DFT results

When LiFe2P2 (P4mm, tetragonal) is calculated with r²SCAN, the formation energy is -0.38 eV per atom. We ran HSE06 on aluminum tungstate (Pbcn, orthorhombic) and found that its formation energy is -2.44 eV per atom. When NaO3 (Imm2) is calculated with r²SCAN, the formation energy is -0.62 eV per atom. We ran r2SCAN+U on rhombohedral perovskite lanthanum cobalt oxide (spin-paired calculation) and found that its formation energy is -2.53 eV per atom. In the lab, LaCoO3 (R-3c) shows a formation enthalpy of -1232 kJ/mol (powder, 298.15 K, acid solution calorimetry). When barium monoferrite (C2, monoclinic) is calculated with PBE, the formation energy is -1.85 eV per atom. We ran r2SCAN+rVV10 on GdCl (P-3m1) and found that its formation energy is -1.83 eV per atom. When Ba2CeBiO6 (R-3, rhombohedral) (spin-paired calculation) is calculated with r2SCAN+U, the formation energy is -2.77 eV per atom. When antimony(V) oxide (C2/c, monoclinic) is calculated with r2SCAN+rVV10, the formation energy is -1.49 eV per atom. As measured, it has a formation enthalpy of -230 kcal/mol (298 K). When Ca5Bi3O12 (P-62m, hexagonal) is calculated with r²SCAN, the formation energy is -2.19 eV per atom. We ran r2SCAN+D4 on Hg3AsSe4I (P31c, trigonal) and found that its formation energy is -0.20 eV per atom. We ran r²SCAN on NaLi2P (Fm-3m, cubic) and found that its formation energy is -0.66 eV per atom. When NaTl2FeF6 (Fm-3m, cubic) is calculated with r2SCAN+U, the formation energy is -2.50 eV per atom.